With HSE06, we obtain for B$_{3}$CMo$_{6}$ (space group Amm2) (biaxially strained by -1.5% in the (001) plane) (remark: without LO-TO splitting) a highest-frequency Γ mode without LO–TO splitting of 601 cm-1. With r2SCAN, we obtain for MnAlF5 (space group Immm) (+2.4% biaxial strain in the (100) plane, other dimensions held) (remark: without LO-TO splitting) a highest-frequency Γ mode without LO–TO splitting of 673 cm-1. Calculations on AlGa$_{2}$N$_{3}$ (space group P3m1) (+3% strain applied along the [0001] axis) with r2SCAN (remark: without LO-TO splitting) yield a highest-frequency Γ mode without LO–TO splitting of 731 cm-1. Calculations on NaZr2SbTe2 (space group R-3m) with PBEsol (remark: without LO-TO splitting) yield a highest-frequency Γ mode without LO–TO splitting of 217 cm-1. Calculations on P$_{2}$Pd$_{2}$Y (space group P4/mmm) with PBEsol (remark: without LO-TO splitting) yield a highest-frequency Γ mode without LO–TO splitting of 437 cm-1. With LDA, we obtain for scandium(III) telluride (space group Immm) (remark: without LO-TO splitting) a highest-frequency Γ mode without LO–TO splitting of 242 cm-1. Calculations on AuGaHgY (space group F$\bar{4}$3m) with r2SCAN (remark: without LO-TO splitting) yield a highest-frequency Γ mode without LO–TO splitting of 157 cm-1. With PBEsol, we obtain for In$_{2}$SiZr$_{3}$ (space group P4/mmm) (remark: without LO-TO splitting) a highest-frequency Γ mode without LO–TO splitting of 341 cm-1. With PBEsol, we obtain for cadmium cyanamide (space group R$\bar{3}$m) (remark: without LO-TO splitting) a highest-frequency Γ mode without LO–TO splitting of 2042 cm-1. With r²SCAN+D3(BJ), we obtain for F$_{6}$PdSr (space group Fm$\bar{3}$m) (biaxially strained by +3% in the (001) plane) (remark: without LO-TO splitting) a highest-frequency Γ mode without LO–TO splitting of 609 cm-1. With rigid-ion Morse (force field), we obtain for gamma-magnesium orthogermanate (-1.5% strain applied along the [001] axis) (remark: without LO-TO splitting) a highest-frequency Γ mode without LO–TO splitting of 883 cm-1. In experiments on unstrained Mg2GeO4 (Fd-3m), the highest zone-centre phonon is 777 cm⁻¹ (powder, Raman). Calculations on AgAl$_{5}$ (space group C2/m) with MACE-MPA-0 (machine-learned potential) (remark: without LO-TO splitting) yield a highest-frequency Γ mode without LO–TO splitting of 258 cm-1.